1. CsK3H4 in I4/mmm, at 4.5 GPa: r2SCAN+D3(BJ) (remark: without LO-TO splitting) maximum zone-center phonon frequency (no LO-TO splitting) 931 cm⁻¹
2. WPtMo2S8 in P-6m2: r2SCAN+D3(BJ) (remark: without LO-TO splitting) maximum zone-center phonon frequency (no LO-TO splitting) 465 cm⁻¹
3. Al6NP2As3 in P3m1: GFN1-xTB (tight binding) (remark: without LO-TO splitting) maximum zone-center phonon frequency (no LO-TO splitting) 566 cm⁻¹
4. KSrBiI6 in P312: WC (remark: without LO-TO splitting) maximum zone-center phonon frequency (no LO-TO splitting) 140 cm⁻¹
5. CdPtSn2O6 in Cmmm, +1.5% uniaxial strain along [001]: GGA-PBEsol (remark: without LO-TO splitting) maximum zone-center phonon frequency (no LO-TO splitting) 701 cm⁻¹
6. Mg5ZnTe6 in P-31m: GGA-PBEsol (remark: without LO-TO splitting) maximum zone-center phonon frequency (no LO-TO splitting) 291 cm⁻¹
7. Fr2Mn2BrCl5 in Amm2, +0.8% uniaxial strain along [100]: GGA-PBEsol (remark: not the ground state; without LO-TO splitting) maximum zone-center phonon frequency (no LO-TO splitting) 267 cm⁻¹
8. Ti4SeS in P-6m2: GGA-PBEsol (remark: without LO-TO splitting) maximum zone-center phonon frequency (no LO-TO splitting) 365 cm⁻¹
9. Si2S in Cmcm, at 2 GPa: rVV10 (remark: without LO-TO splitting) maximum zone-center phonon frequency (no LO-TO splitting) 546 cm⁻¹
10. TaPt2 in Immm: HSE (remark: without LO-TO splitting) maximum zone-center phonon frequency (no LO-TO splitting) 175 cm⁻¹
11. Zn2SnSiSbAs3 in P1: r²SCAN (remark: without LO-TO splitting) maximum zone-center phonon frequency (no LO-TO splitting) 369 cm⁻¹
12. Ni2Zn2Ge in P-3m1: HSEsol (remark: without LO-TO splitting) maximum zone-center phonon frequency (no LO-TO splitting) 275 cm⁻¹
13. MnCoNiMg in F-43m: PET-OMat-S (machine-learned potential) (remark: without LO-TO splitting) maximum zone-center phonon frequency (no LO-TO splitting) 342 cm⁻¹
14. LaScGa2 in P4/mmm: HSE (remark: without LO-TO splitting) maximum zone-center phonon frequency (no LO-TO splitting) 204 cm⁻¹
15. CsLiGeF6 in P312, +1.5% biaxial strain in the (0001) plane: HSE (remark: without LO-TO splitting) maximum zone-center phonon frequency (no LO-TO splitting) 611 cm⁻¹
16. LaCo3Pd2 in Cmmm, -1% uniaxial strain along [010]: MACE-MPA-0 (machine-learned potential) (remark: without LO-TO splitting) maximum zone-center phonon frequency (no LO-TO splitting) 237 cm⁻¹
17. BaLaAgS3 in Cmcm: HSE (remark: without LO-TO splitting) maximum zone-center phonon frequency (no LO-TO splitting) 269 cm⁻¹
18. Pb4SnS3Se2 in Imm2: SevenNet-l3i5 (machine-learned potential) (remark: without LO-TO splitting) maximum zone-center phonon frequency (no LO-TO splitting) 208 cm⁻¹
19. KGdTe2 in R-3m, +0.8% uniaxial strain along [0001]: r²SCAN (remark: without LO-TO splitting) maximum zone-center phonon frequency (no LO-TO splitting) 147 cm⁻¹
20. Heusler Co2MnGa in Fm-3m, +3% uniaxial strain along [111]: r²SCAN (remark: without LO-TO splitting) maximum zone-center phonon frequency (no LO-TO splitting) 278 cm⁻¹; vs measured: Co2MnGa (Fm-3m): highest zone-centre phonon = 260 cm⁻¹ (film, room-temperature infrared reflectance and transmittance)
21. Au2HPS4 in P1: r²SCAN (remark: without LO-TO splitting) maximum zone-center phonon frequency (no LO-TO splitting) 2609 cm⁻¹
22. NbRu3Al2 in Cmmm: PET-OMat-S (machine-learned potential) (remark: without LO-TO splitting) maximum zone-center phonon frequency (no LO-TO splitting) 329 cm⁻¹
23. Ag2InBS4 in I-4, +2% biaxial strain in the (001) plane: r²SCAN (remark: without LO-TO splitting) maximum zone-center phonon frequency (no LO-TO splitting) 592 cm⁻¹
24. kotulskite (PdTe) in P63/mmc, +0.5% biaxial strain in the (0001) plane: PET-OMat-S (machine-learned potential) (remark: without LO-TO splitting) maximum zone-center phonon frequency (no LO-TO splitting) 173 cm⁻¹